First-principles data

Within GGA-PBEsol, monoclinic Ga₂In₂La₃(010) (C2/m) (6.2 Å film) is found to have an E_vac − E_F of 3.3 eV. CaZn3Ta4N4O8 (P-42m) was studied in MACE-MPA-0+D3(BJ) (machine-learned potential), where its volume equals 12 Å³/atom. Ni5CuGe2 (Pbam) was studied in SOGGA11, where its density of electronic states g(E) within roughly 0.4 eV on either side of the Fermi level equals 0.528 states/eV per atom. Within MACE-MPA-0 (machine-learned potential), monoclinic CrVNbWC₃ (Pm) is found to have a highest phonon frequency at q = 0 for the cell used in the calculation of 606.5 cm^-1 and a mixing energy relative to WNbV₂C₃ and WNbCr₂C₃ in the R3m structure of 8.893 meV atom⁻¹. Experimentally, undoped ZnSnO3 (R-3) has an optical gap of 3.7 eV (at an unstated temperature, by optical absorption). Within GGA-PBEsol, Fe substituting for Sn in ilmenite-type ZnSnO3 (R-3) (1 in 8) (remark: doubtful) is found to have a calculated largest eigenvalue gap in the neighborhood of the Fermi level of 1.344 eV. tetragonal NbTiZrN₃ (I4mm) was studied in GGA-PBEsol, where its density of electronic states g(E) within roughly 0.2 eV on either side of the Fermi level equals 0.425 states/eV per atom, its Voigt–Reuss–Hill shear modulus equals 158.9 GPa, its E_VRH equals 402.1 GPa, its second-order elastic constant C11 equals 493.4 GPa, its second-order elastic constant C12 equals 275.2 GPa and its second-order elastic constant C13 equals 116.5 GPa. A Si substitutional on Al (SiAl) (site 4 of 4) in tetragonal Al₃P₂As (P-4m2) (1 in 24) was studied in HSE, where its calculated largest eigenvalue gap in the neighborhood of the Fermi level equals 2.083 eV and its calculated HOMO-LUMO energy gap ΔE_HL equals 0.000 eV. Within DFT-LDA, monoclinic Zr₃Sr₂O₈(110) (C2/m) (16.9 Å film) (remark: doubtful: it includes the strain energy of another functional's geometry) is found to have a surface energy of 1.2 J m-2. Within HSE, a thin (100)-oriented layer of NiTiBaAs₂ (about 12 Å thick, with Ta for the outermost Ti) is found to have a calculated electronic band gap of 0.0 eV. Within DFT-LDA, tetragonal UAsS(100) (I4/mmm) (5.7 Å film) is found to have a net magnetization of 0.5 Bohr magnetons per atom. A (110) film of BaGa2Al4 (about 9 Å thick (on the ordered crystal's own axes)) was studied in GGA-PBEsol, where its calculated electronic band gap equals 0.0 eV. Ag2HgGeTe4 (I-42m) was studied in GGA-PBEsol, where its K_0 equals 47 GPa. Within SevenNet-l3i5 (machine-learned potential), an Er substitutional on Cd (ErCd) in rock-salt cadmium monoxide (1 in 16) is found to have a substitution energy of -5.7 eV. Within r²SCAN, hexagonal CuTi₆Te₂ (P-62m) is found to have a unit-cell edge length a of 7.108 Å, a c lattice constant of 3.623 Å, a volumetric mass density of 6.348 g/cm^3, a mean nearest-neighbour distance of 2.659 Å and a minimum nearest-neighbour distance of 2.471 Å. Within GGA-PBEsol, rhombohedral V₂Ti₅C₃ (R-3m) is found to have a density of electronic states g(E) within roughly 0.4 eV on either side of the Fermi level of 0.842 states/eV per atom. The neutral O vacancy (VO) (site 2 of 2) in rhombohedral yttrium orthoscandate (YScO₃) (R3) (30-atom cell, from the pure elements) was studied in SevenNet-l3i5 (machine-learned potential), where its ΔE_f equals 7.0 eV. Within r²SCAN+SOC, Li substituting for Ga in Zr5Co2Ga (I4/mcm) (1 in 4) is found to have a density of electronic states g(E) within roughly 0.4 eV on either side of the Fermi level of 1.004 states/eV per atom. Within GGA-PBEsol, the neutral O self-interstitial (Oᵢ) in triclinic BiLa₂O₅ (P1) (32-atom cell) (remark: doubtful) is found to have a calculated largest eigenvalue gap in the neighborhood of the Fermi level of 1.212 eV. orthorhombic Al₃PtTi₂ (Cmmm) was studied in GGA-PBEsol, where its K_0 equals 145 GPa. Within PET-OMAD-S (machine-learned potential), triclinic RuMo₂Te₄(100) (P-1) (13.8 Å film) is found to have a surface energy of 0.3 J m-2. A free-standing 2D crystal of trigonal CrSnInF₆ (P3) (2 layers) was studied in LDA+U, where its calculated electronic band gap equals 1.2 eV. Within PBEsol+SOC, Ti2PSb (P63/mmc) is found to have a density of electronic states g(E) within roughly 0.4 eV on either side of the Fermi level of 0.466 states/eV per atom. Ba2MgAu4Ge3 (C222) was studied in HSE, where its density of electronic states g(E) within roughly 0.4 eV on either side of the Fermi level equals 0.358 states/eV per atom. A neutral Cu-on-Pd antisite (site 1 of 2) in RhPd4Cu5 (P4/mmm) (40-atom cell, from the pure elements) was studied in MACE-MPA-0 (machine-learned potential), where its ΔE_f equals 0.1 eV. Within r²SCAN, tetragonal AlHg₂CuSe₄ (I-4) is found to have a Voigt–Reuss–Hill shear modulus of 20.78 GPa, an E_VRH of 55.80 GPa, a second-order elastic constant C11 of 77.25 GPa, a second-order elastic constant C12 of 51.57 GPa, a second-order elastic constant C13 of 50.48 GPa and a second-order elastic constant C33 of 72.45 GPa. Within GGA-PBEsol, Sc4GeBiTe2 (P2/m) is found to have a K_0 of 70 GPa. Within optB88-vdW, Cl at the Pt position in pyrite platinum dinitride (on 1 of 8 sublattice sites) is found to have a calculated HOMO-LUMO energy gap ΔE_HL of 0.000 eV. tetragonal ULi₄O₅(110) (I4/m) (14.2 Å film) was studied in PBEsol+SOC, where its calculated electronic band gap equals 1.7 eV. Within r²SCAN, a Mo substitutional on Nb (MoNb) in orthorhombic RbB₂NbO₆ (Pmn2₁) (1 in 4) is found to have a unit-cell edge length a of 7.439 Å, a b-axis lattice constant of 3.938 Å, a c lattice constant of 9.399 Å, an average nearest-neighbor distance at the 6-coordinate dopant site of 1.974 Å and a volume change per atom of -2.033 %. C substituting for Si (next to 8 Mo and 2 Si) in Mo5Si3 (C2/c) (1 in 12) was studied in r²SCAN, where its unit-cell edge length a equals 10.76 Å, its b-axis lattice constant equals 9.583 Å, its c lattice constant equals 4.873 Å, its average nearest-neighbor distance at the 10-coordinate dopant site equals 2.481 Å and its volume change per atom equals -1.648 %. Zr3Pt2NiAl3 (P-62m) was studied in GGA-PBEsol, where its volume equals 17 Å³/atom. tetragonal VTiN₂ (P4/mmm) was studied in PBEsol+DMFT, where its long-time d-shell moment in the paramagnet (maximum over sites) equals 1.282 μ_B, its max. d-shell μ_inst equals 2.101 μ_B and its quasiparticle mass enhancement equals 2.818.